Computed values

- open-framework Si (Si24) [Cmcm]: HSE06 calculated minimum vertical band gap 1.124 eV; vs experiment: smallest direct gap = 1.51 eV (single crystal, optical absorption)
- triclinic C6H6N2O2Te [P-1]: r2SCAN+D3(BJ) calculated minimum vertical band gap 2.417 eV
- orthorhombic Sr2SnO4 [Fddd]: HSE06 calculated minimum vertical band gap 4.094 eV, median optical excitation energy 10.38 eV; vs experiment: Sr2SnO4 (Cmce): optical gap = 4.6 eV (roughly, at an unstated temperature, by optical absorption)
- γ-InSe: revM11 calculated minimum vertical band gap 5.061 eV; vs experiment: smallest direct gap = 1.35 eV (rhombohedral)